PBEsol+D3(BJ)+SOC predicts that KNa2H3 (Immm) has a theoretical E_gap of 2.89 eV.
LC-ωPBE+SOC predicts that Sr2PdTeO6 (C2/m) has a theoretical E_gap of 8.91 eV.
optB88-vdW predicts that Ti8Si5C (I-4) has a theoretical E_gap of 0.00 eV.
rSCAN predicts that ScYN2 (P4/nmm) has a theoretical E_gap of 0.45 eV.
DFT-HSE06 gives Ta2O5 (C2/m) (at 6 GPa) a theoretical E_gap of 3.63 eV. As measured, Ta2O5 (phase not stated) has a band gap of 4.0 eV (n-type).
r²SCAN0 predicts that zinc-blende AlP (F-43m) (+1.5% biaxial strain in the (111) plane) has a theoretical E_gap of 3.06 eV. Experimentally, unstrained AlP (F-43m) has a band gap of 2.5 eV.
DFT-r2SCAN predicts that GaAl4BP6 (Cm) has a theoretical E_gap of 1.33 eV.
DFT-HSE06 gives TiTaC (R3m) a theoretical E_gap of 0.00 eV.
DFT-HSE06 predicts that Pb2CdSe2Te (P3m1) has a theoretical E_gap of 0.74 eV.
DFT-HSE06 gives Cd2Zn2S3Se (Pmm2) a theoretical E_gap of 2.25 eV.
DFT-HSE06 predicts that cadmium selenide (P3121) (remark: doubtful) has a theoretical E_gap of 0.81 eV. Experiment gives CdSe (phase not stated) a band gap of 1.7 eV (n-type electrode).
DFT-HSE06 gives In7AlP8 (F-43m) (on the lattice of In7AlAs8) a theoretical E_gap of 1.05 eV.
LDA (VWN) predicts that tetradymite-type Bi2Se2Te has a theoretical E_gap of 0.60 eV. As measured, Bi2Se2Te (alloy, R-3m) has a band gap of 0.25 eV (ARPES at 10-80 K).
HISS gives B20 CoSi (P213) (+3% uniaxial strain along [111]) a theoretical E_gap of 0.00 eV.
DFT-HSE06 gives RbCuS (Cmcm) a theoretical E_gap of 2.77 eV.
DFT-r2SCAN predicts that Hf2MoNi (P4/mmm) (on the lattice of Hf2MoPd) has a theoretical E_gap of 0.00 eV.
MS2 predicts that Au2SiSe3 (Cmc21) has a theoretical E_gap of 1.26 eV.
DFT-r2SCAN gives NiSnSeS2 (C2/m) a theoretical E_gap of 0.75 eV.
DFT-r2SCAN predicts that BSi2As (I-42d) has a theoretical E_gap of 0.27 eV.
HSE12s predicts that TaW2Ti (Pm) has a theoretical E_gap of 0.00 eV.
DFT-HSE06 predicts that SrGaH5 (P21) (constrained to the BaGaH5 lattice) has a theoretical E_gap of 4.00 eV.
DFT-r2SCAN gives Cu2AsTe (P-6m2) (constrained to the Pd2AsTe lattice) a theoretical E_gap of 0.00 eV.
DFT-r2SCAN gives Mg2InPN4 (Pmn21) a theoretical E_gap of 2.36 eV.
DFT (LDA) gives NaHI2 (I4/mcm) a theoretical E_gap of 2.85 eV.
HSEsol predicts that tellurium trioxide (R-3c) (at a pressure of 2 GPa) has a theoretical E_gap of 2.97 eV. In experiments on TeO3 (VF3-type rhombohedral (phase I, beta-TeO3), R-3c) at ambient pressure, the band gap is 3.25 eV (powder).
WC predicts that InAl3N4 (R3m) (+3.6% biaxial strain in the (0001) plane, other dimensions held) has a theoretical E_gap of 1.39 eV.
MN12-SX gives Au5Al3 (Cmmm) a theoretical E_gap of 0.00 eV.
GAM gives InGa5P3Sb3 (P3m1) (ε_biax = -2% in the (11-20) plane) a theoretical E_gap of 0.00 eV.
LAK gives MnNiCu2 (I-4m2) a theoretical E_gap of 0.00 eV.
DFT-r2SCAN predicts that NiSi (C2/m) (on the lattice of PtSi) has a theoretical E_gap of 0.00 eV. Experimentally, unstrained NiSi (Pnma) has a band gap of 0 eV (a metal, no gap).
HISS+SOC gives 3C-SiC (F-43m) a theoretical E_gap of 2.74 eV. In experiments on it, the band gap is 2.36 eV (3C, 298 K).
r²SCAN50 predicts that SnCd4SeTe4 (R3m) has a theoretical E_gap of 3.04 eV.